DFT results

PBEsol on HSE06 bands with spin–orbit coupling predicts that the magnesium hafnium zirconium nitride Mg₂HfZrN₄ (space group P2/m) (remark: doubtful) has an electron mobility at 300 K (mean over directions) of 255.9 cm²/(V s), an electron mobility at 300 K (in the strained plane, on average) of 264.7 cm²/(V s), an electron mobility at 300 K (normal to the strained plane) of 238.2 cm²/(V s), a hole mobility at 300 K (mean over directions) of 76.26 cm²/(V s), a hole mobility at 300 K (in the strained plane, on average) of 69.35 cm²/(V s) and a hole mobility at 300 K (normal to the strained plane) of 90.08 cm²/(V s).
PBEsol on HSE06 bands with spin–orbit coupling gives InS (space group R3m) an electron mobility at 300 K (mean over directions) of 591.0 cm²/(V s), an electron mobility at 300 K (in the basal plane) of 532.7 cm²/(V s), an electron mobility at 300 K (along c) of 707.5 cm²/(V s), an electron mobility at 300 K (in the strained plane, on average) of 532.7 cm²/(V s), an electron mobility at 300 K (normal to the strained plane) of 707.5 cm²/(V s) and a hole mobility at 300 K (mean over directions) of 77.48 cm²/(V s). In experiments on InS (Pnnm), the electron mobility is 50 cm²/(V s) (single crystal, 295 K, Hall mobility, Hall effect). In experiments on InS (orthorhombic, Pnnm), the electron mobility is 50 cm²/(V s).